Simulation summary

WSe2, doped with 10^20.7 cm⁻³ Nb, grown at 1100 °C with anion share 0.5 and 10^−4 bar of hydrogen, annealed at 675 °C
functional: r2SCAN
log10 of the holes per cm³: 20.70
acceptor level: 0.0823 eV
log10 of the solubility per cm³: 21.08
supersaturation: -0.265 eV

aluminum carbide in Fd$\bar{3}$m
functional: r2SCAN meta-GGA
calculated least direct gap: 1.46 eV

ScGa(PO$_4$)$_2$ in I$\bar{4}$m2
functional: r2SCAN meta-GGA
calculated band gap: 4.01 eV

CsCl-type TiZn, (100) surface plane
functional: r2SCAN+rVV10
surface energy: 2.42 J/m2

Rh$_4$Al$_3$Ge (rhodium aluminum germanide) in Im$\bar{3}$m
functional: r2SCAN meta-GGA
density: 8.77 g/cm³
energy above competing phases: 101 meV/atom
cohesive energy: 5.47 eV/atom
states at Fermi level: 0.55 per eV per atom

tin dioxide in P$\bar{3}$m1
functional: rev-vdW-DF2
formation energy: -1.59 eV/atom
measured: SnO2 (tetragonal, P42/mnm): formation enthalpy = -580.7 kJ/mol, or -2.006 eV/atom (298 K)

bismuth platinate in Fd$\bar{3}$m
functional: r2SCAN meta-GGA
density: 10.79 g/cm³
energy above competing phases: 11 meV/atom
cohesive energy: 4.23 eV/atom

intermetallic BaSc$_5$Ru$_4$ in P4/nmm
functional: r2SCAN meta-GGA
formation energy: -0.46 eV/atom

NaCl-type yttrium antimonide, (100) surface plane
functional: r2SCAN meta-GGA
work function: 4.07 eV

YbAuBi in F-43m
functional: r2SCAN+rVV10
density: 12.08 g/cm³
energy above competing phases: -64 meV/atom
cohesive energy: 3.67 eV/atom
states at Fermi level: 0.20 per eV per atom

tetragonal bismuth oxybromide
functional: DD-RSH-CAM with spin-orbit coupling
calculated band gap: 3.17 eV
measured: band gap = 2.92 eV (experimental value quoted from Springer Materials)

CsZnCl$_3$ (cesium zinc chloride) in P6$_3$/mmc
functional: r2SCAN+rVV10
formation energy: -1.86 eV/atom

MgZn3Te4 in Pnma, Sb on Te's site
functional: r2SCAN+rVV10, against HSE06's band edges
defect's acceptor level, above the valence-band top: 0.73 eV
defect's deepest level, from the nearer band edge: 0.73 eV

CsInZr$_2$O$_6$ (cesium indium zirconium oxide) in C2/m
functional: r2SCAN+rVV10
density: 5.14 g/cm³
energy above competing phases: 43 meV/atom
cohesive energy: 6.21 eV/atom

YTaON$_2$ in Cmcm
functional: r2SCAN meta-GGA
density: 8.72 g/cm³
cohesive energy: 7.07 eV/atom

ZrNI in R-3m
functional: vdW-DF3-opt2
formation energy: -1.53 eV/atom

K$_3$CaH$_5$ (potassium calcium hydride) in P4/mbm
functional: r2SCAN meta-GGA
volume: 20.5 Å³/atom

KIrPtSb2 in I-4m2
functional: r2SCAN+rVV10
formation energy: -0.35 eV/atom

InP (Tl knock-on, strain +1%)
functional: DFT (PBEsol)
energy of the Frenkel pair: 4.75 eV
pair's relaxation volume: -4.37 Å³

LaHSe in P63/mmc
functional: r2SCAN meta-GGA
density: 6.12 g/cm³
energy above competing phases: -101 meV/atom
cohesive energy: 4.69 eV/atom

La3SbSe3 in Cc
functional: r2SCAN+rVV10
formation energy: -2.11 eV/atom

intermetallic Gd$_2$Pt in Pnma, compare: elements
functional: DFT-LDA
volume in LDA: 23.74 Å³ per atom
formation energy in LDA: -0.878 eV per atom
largest moment on an atom in LDA: 6.96 μB
measured: volume = 25.52 Å³/atom (diffraction)

rock-salt vanadium monohydride in Fm$\bar{3}$m, (110) surface plane
functional: r2SCAN meta-GGA
work function: 4.23 eV

MgPtP (magnesium platinum phosphide) in Pnma, (210) surface plane
functional: PET-MAD, on a structure that it relaxed and DFT didn't
adsorption energy of H by a learned potential, which relaxed the structure: -0.33 eV
adsorption energy of OH by a learned potential, which relaxed the structure: -0.89 eV
adsorption energy of H less that of OH by a learned potential, which relaxed the structure: 0.56 eV